Computed values

Formula; Symmetry; Case; Method; Remark; Highest Γ-point phonon frequency [1/cm]; experiment
tetragonal Y-Pd-Ga-Bi compound Y4Pd4GaBi; P4/m; -; PET-OMAD-S (machine-learned potential); without LO-TO splitting; 190; -
monoclinic gold scandium chloride AuScCl4; C2/m; at 3 GPa; PET-MAD-S 1.6+D3(BJ) (machine-learned potential); without LO-TO splitting; 336; -
trigonal LaYO3 (lanthanum yttriate); P3m1; ε = +1.5% along [0001], all other strain components zero; PET-OMAD-S+D3(BJ) (machine-learned potential); without LO-TO splitting; 453; -
tetragonal indium gallium aluminum nitride InGaAl2N4; P-4m2; -; PBE; without LO-TO splitting; 740; -
orthorhombic scandium lead tantalum oxide ScPb2TaO6; Amm2; -; SevenNet-0+D3(BJ) (machine-learned potential); without LO-TO splitting; 740; ScPb2TaO6 (Fm-3m): highest zone-centre phonon = 823 cm⁻¹ (single crystal, Raman scattering)
tetragonal ClCs2F; P4/mbm; -; PBEsol; without LO-TO splitting; 214; -
trigonal indium aluminum gallium phosphide In3AlGa2P6; P31m; -; PBE; without LO-TO splitting; 398; -
orthorhombic GeO4Si; Cmmm; biaxially strained by +3% in the (001) plane, cell otherwise fixed; PBEsol; without LO-TO splitting; 802; -